Crystal & Symmetry & System & Theory & Remark & Result & experiment \\
\hline
CI2OS & P21/c & - & r2SCAN+D3(BJ) & - & static permittivity 9.0 & - \\
AgH2OCl & Pmma & - & MACE-MPA-0+D3(BJ) (machine-learned potential) & - & shear modulus (Hill average) 4.26 GPa; Young's modulus (Hill average) 12.29 GPa; Poisson's ratio (Hill average) 0.442; longitudinal speed of sound in a polycrystal 3.272 km/s; transverse speed of sound in a polycrystal 1.053 km/s; elastic Debye temperature 148.3 K & - \\
Co$_3$Mo$_4$NiRh$_8$ & Cm & +2% biaxial strain parallel to (010) & r2SCAN & - & density of states within about 0.4 eV of the Fermi level 0.724 states/eV per atom; spin polarisation near the Fermi level -2.63 %; largest spin moment on one atom 1.724 μB & - \\
Ca$_2$H$_2$O$_3$ & P$\bar{3}$m1 & uniaxial ε_[11$\bar{2}$0] = +1.6%, ε$_⊥$ = 0 & HSE06 & - & calculated smallest direct gap 5.530 eV; median energy of the optical transitions 11.63 eV & - \\
Cs2KAgF6 & Fm-3m & - & PBEsol & - & energy of formation -2.12 eV/atom & - \\
C20H20S2 & P-1 & at 2 GPa & PET-MAD-S 1.6+D3(BJ) (machine-learned potential) & - & volume 8.3 Å³/atom & C20H20S2 (P-1) at ambient pressure: volume = 10.03 Å³/atom (300 K, diffraction) \\
double perovskite La$_2$NaO$_6$Ta & - & -0.5% biaxial strain parallel to (001) & HSE06 & - & lattice constant a 5.653 Å; lattice constant b 5.942 Å; lattice constant c 9.935 Å; density 6.927 g/cm³; mean distance to the nearest neighbour 2.092 Å; shortest distance from O to its first shell of neighbours 1.975 Å & - \\
SSe$_2$Te$_3$Zn$_6$ & Pmm2 & - & PBEsol & doubtful & static permittivity 11.2 & - \\
Al$_4$AsB$_3$N$_8$ & P3m1 & - & r2SCAN+D3(BJ) & - & calculated smallest direct gap 1.046 eV & - \\
TiCo2IrSi5 & P3m1 & - & r2SCAN & - & density of states within about 0.2 eV of the Fermi level 0.485 states/eV per atom & - \\
CaFeNiSi$_2$ & C2 & - & vdW-DF2 & doubtful: it includes the strain energy of another functional's geometry & energy of formation -0.40 eV/atom & - \\
Cs$_2$Ge$_2$Se$_5$ & P2$_1$/c & - & HSE06 & - & volume 40.2 Å³/atom & - \\
C$_2$NiO$_6$Pb & R$\bar{3}$m & - & HSE06 & - & volume 11.7 Å³/atom & - \\
HgMg$_2$SeTe$_4$Zn$_2$ & Cm & - & r2SCAN & - & shortest distance from Mg to its first shell of neighbours 2.557 Å; longest distance from Mg to its first shell of neighbours 2.789 Å & - \\
CaPt$_3$Sc$_2$ & P4/mmm & -1.5% uniaxial deformation along [001] & r2SCAN & - & volume 18.8 Å³/atom & - \\
CuHg2AlSe4 & Cm & +2% uniaxial strain along [001] & M06-HF & - & calculated smallest direct gap 5.712 eV & - \\